First-principles data

Within PBEsol, zinc-blende SiGe in F-43m, no. 216 (remark: without LO-TO splitting) is found to have a highest phonon wavenumber at q = 0 (without LO–TO splitting) of 399 cm-1. Measurements on Si0.5Ge0.5 (diamond-type random alloy, Fd-3m) find a highest zone-centre phonon of 490 cm⁻¹ (film, 300 K, Raman scattering).

Sr2HfGeO6 in Fm-3m, no. 225 was studied in LDA (remark: without LO-TO splitting), where its highest phonon wavenumber at q = 0 (without LO–TO splitting) equals 877 cm-1.

Within PBEsol, HfZrSe4 in I-4m2, no. 119 (-1.5% strain applied along the [001] axis) (remark: without LO-TO splitting) is found to have a highest phonon wavenumber at q = 0 (without LO–TO splitting) of 210 cm-1.

Within PET-OMat-S (machine-learned potential), Cd2SSe in P-4m2, no. 115 ((001) in-plane biaxial strain of -1.5%) (remark: without LO-TO splitting) is found to have a highest phonon wavenumber at q = 0 (without LO–TO splitting) of 243 cm-1.